Computed values

Calculations on NaBiZr<sub>2</sub>O<sub>6</sub> [No. 146] with DFT (r2SCAN) yield an average volume per atom of 13.7 Å³/atom.
Calculations on TiMoN<sub>2</sub> [No. 174] with DFT-PBEsol yield an average volume per atom of 10.2 Å³/atom.
Calculations on Ca4Co2NiPtN4 [Fmmm] with DFT-PBEsol yield an average volume per atom of 14.7 Å³/atom.
With LDA (VWN), we obtain for MnNiPdO<sub>6</sub> [No. 149] a largest local spin magnetic moment μ<sub>spin</sub> of 2.516 μ_B.
With HISS, we obtain for MnSb<sub>2</sub> [No. 140] a mean density of states in a window of roughly ±0.2 eV centred on E<sub>F</sub> of 0.399 states/eV per atom and a largest local spin magnetic moment μ<sub>spin</sub> of 4.483 μ_B. When MnSb2 (Pnnm) is measured, the ordered moment is 2.7 μB (for Mn, 4 K, powder neutron diffraction).
With rev-vdW-DF2, we obtain for AgZnGaS<sub>3</sub> [No. 8] a formation energy from the elements of -0.67 eV per atom.
Calculations on Pd<sub>5</sub>Mn [No. 65] with hybrid DFT (HSE06) (remark: without LO-TO splitting) yield an ω<sub>max</sub>(Γ) of 214 cm⁻¹.
Calculations on NaLiPbGeS<sub>4</sub> [No. 82] with mBEEF yield a formation energy from the elements of -0.88 eV per atom.
With DD-RSH-CAM, we obtain for Y4N2O3 [C2/m] a calculated minimum vertical band gap of 3.969 eV.
Calculations on LaLuO<sub>3</sub> [No. 187] with DFT-PBEsol yield an electron effective mass of 0.50 m₀.
With DFT-PBEsol, we obtain for K2SICl3Br2 [Fmm2] a formation energy from the elements of -0.98 eV per atom.
Calculations on rock-salt BaSe with LDA+SOC yield an average volume per atom of 34.1 Å³/atom. In experiments on BaSe (Fm-3m), the volume is 35.94 Å³/atom (diffraction).
Calculations on K<sub>2</sub>BaMoWO<sub>8</sub> [No. 160] with DFT (r2SCAN) yield an average volume per atom of 17.2 Å³/atom.
With DFT (r2SCAN), we obtain for BeZn<sub>3</sub>S<sub>4</sub> [No. 115] a formation energy from the elements of -1.03 eV per atom.
Calculations on MgAl2Se4 [I-42m] (+1.5% biaxial strain in the (001) plane) with DFT-PBEsol yield an energy relative to the unstrained structure of 2.652 meV/atom and a mean in-plane stress σ<sub>∥</sub> (positive = tensile) of 1.122 GPa.
With DFT-PBEsol, we obtain for HfAu<sub>2</sub>Cu [No. 123] a formation energy from the elements of -0.33 eV per atom.